Simulation summary

We ran DFT-r2SCAN on Gd3PdAg2Al3 (P-62m) and found that its D_calc is 7.61 g/cc, its E_hull (compound itself excluded from the hull) is 1 meV/atom, its atomization energy per atom is 4.20 eV per atom and its Fermi-level density of states is 0.49 per eV per atom. When rhombohedral Na3VO4 (R3c, #161) is calculated with DFT-HSE06, the calculated minimum direct energy gap is 5.43 eV. We ran PBEsol+DMFT at 600 K with a fixed double counting, paramagnetic on tetragonal SrLuCuFeO5 (P4mm, #99) (double counting: fixed, kelvin: 600) and found that its DMFT spectral gap in the paramagnetic state is 0.0 eV, its largest screened local moment along one axis from paramagnetic DMFT is 4.0 μB and its largest instantaneous local magnetic moment along one axis from DMFT is 4.09 μB. When tetragonal NaCu2VO4 (I-42m, #121) (spin-paired calculation) is calculated with DFT-r2SCAN, the cell volume per atom is 12 Å³/atom. We ran DFT-r2SCAN on tetragonal LiTbMgHg4 (I-4m2, #119) and found that its D_calc is 11.06 g/cc and its Fermi-level density of states is 0.289 per eV per atom. We ran DFT-HSE06 on monoclinic ZnAl2Te4 (P2_1/m, #11) and found that its calculated energy band gap is 2.1 eV. We ran DFT-HSE06 on monoclinic LiBe2(BO3)F2 (P2_1, #4) and found that its calculated minimum direct energy gap is 8.48 eV. We ran r2SCAN+rVV10 on trigonal GdInI (P-3m1, #164) and found that its D_calc is 6.64 g/cc, its E_hull (compound itself excluded from the hull) is 31 meV/atom and its atomization energy per atom is 3.82 eV per atom. We ran r2SCAN+rVV10 on tetragonal TlI (I4_1/a, #88) and found that its magnetic moment per atom is 0.0 μ_B/atom. When tetragonal Ag2F (I4/mmm, #139) is calculated with DFT-r2SCAN, the D_calc is 8.93 g/cc, the atomization energy per atom is 3.01 eV per atom and the Fermi-level density of states is 0.12 per eV per atom. Measurements on Ag2F (hexagonal, P-3m1) find a density of 8.6 g/cm³. We ran DFT-PBE on orthorhombic NaOCN (Fdd2, #43) and found that its D_calc is 1.55 g/cc, its E_hull (compound itself excluded from the hull) is 20 meV/atom and its atomization energy per atom is 5.28 eV per atom. When monoclinic BaAl2Se2S2 (C2, #5) is calculated with DFT-HSE06, the cell volume per atom is 28 Å³/atom. We ran r2SCAN+rVV10 on monoclinic Cs6GaBi3 (P2_1/m, #11) and found that its D_calc is 5.46 g/cc, its E_hull (compound itself excluded from the hull) is -41 meV/atom and its atomization energy per atom is 2.09 eV per atom. When orthorhombic BiBr3 (Pnma, #62) is calculated with r2SCAN+rVV10, the cell volume per atom is 31 Å³/atom. Measurements on BiBr3 (C2/m) find a volume of 36.37 Å³/atom (diffraction). We ran DFT-HSE06 on tetragonal TlSe (I4/mcm) and found that its ΔE_f is -0.3 eV per atom. Measurements on it find a formation enthalpy of -14.57 kcal/mol (298 K). When orthorhombic PdAuPb (Pnma, #62) is calculated with DFT-r2SCAN, the cell volume per atom is 20 Å³/atom.